DFT results

GeSnSi₂O₈ (space group Pmmm, No. 47) by rigid-ion Morse (force field) -> volume 9.5 Å3/atom
Zr₃N₂ (space group R3̄c, No. 167) by PBEsol -> a 5.597 Å, unit cell dimension c 15.59 Å, crystallographic density Dx 7.108 g/cm³, ⟨dNN⟩ 2.247 Å, minimum interatomic distance 2.247 Å
LiAuS (space group Fddd, No. 70), neutral S-site vacancy, 24-atom cell, μi = μi(pure element) by SevenNet-l3i5 (machine-learned potential) -> E_f 2.05 eV
ScIn₂N₃ (space group Cmc2₁, No. 36), (100) facet, 5.3 Å slab by r²SCAN -> ⟨dNN⟩ 2.077 Å, z_max − z_min of the slab's atomic positions 3.458 Å, minimum interatomic distance 2.067 Å
MnCoF₄ (space group Cmmm, No. 65), (100) facet, 6.7 Å slab by PBEsol (remark: not the ground state) -> ⟨dNN⟩ 1.998 Å, z_max − z_min of the slab's atomic positions 6.034 Å, minimum interatomic distance 1.970 Å
RbHInBP₂O₉ (space group P1̄, No. 2) by PBEsol+D3(BJ) -> formation energy from the elements -2.20 eV atom⁻¹
NdMn₂Si₂ (space group I4/mmm, No. 139) by PBEsol -> N(E) within ~0.4 eV of EF 1.790 states/eV per atom, electron spin polarization in an energy window around EF 57.65 %, maximum atom-resolved spin moment 2.857 Bohr magnetons; vs observed: ordered moment = 2.83 μB (for Nd, 1.6 K, neutron diffraction)
SrCaSn2O6 (space group Fm-3m) by PBE -> elastic Debye temperature θD 540.3 K
PdNiBi2 (space group P-3m1) by PBE -> bulk elastic modulus 91 GPa
MnOF (space group Pnma), sheet, 2 layers by rev-vdW-DF2 -> ⟨dNN⟩ 1.899 Å, vertical distance between the top and bottom atoms 10.03 Å, mean interlayer spacing ⟨d⟩ 5.745 Å
ordered GaP₀.₈As₀.₂ (space group R3m, No. 160), (112̄0) facet, 5.9 Å slab by r²SCAN (remark: doubtful: it includes the strain energy of another functional's geometry) -> γ_surf 0.91 J m⁻²
ordered Mg₀.₅Zn₀.₅O (space group P4/mmm, No. 123), (110) facet, 8.5 Å slab by HSE03 -> calculated Eg^dir 4.013 eV; vs observed: Mg0.5Zn0.5O (alloy, P63mc): band gap = 4.5 eV (film)
HfRu, (110)-oriented film, ≈11 Å thick, Hf → Nb substitution at the outermost Hf sites by revPBE -> calculated band gap 0.00 eV
CrMo3C2N2 (space group P-6m2), (11-20) surface, 5.6 Å film by r²SCAN (remark: doubtful) -> N(E) within ~0.2 eV of EF 0.734 states/eV per atom
YInGa4Al2N8 (space group Pm) by PET-MAD-S 1.6+D3(BJ) (machine-learned potential) -> formation energy from the elements -0.92 eV atom⁻¹
ZnO (space group F-43m) by r²SCAN -> formation energy from the elements -1.65 eV atom⁻¹; vs observed: ZnO (zincite, P63mc): formation enthalpy = -348.3 kJ/mol (298 K)